Simulation summary

orthorhombic tridymite (silicon(IV) oxide) [C222_1], +0.75% biaxial strain in the (001) plane by HSE06@PBE → calculated minimum vertical band gap 7.391 eV; vs experimental value: unstrained SiO2 (P42/mnm): optical gap 8.75 eV (single crystal, 290 K, optical absorption threshold)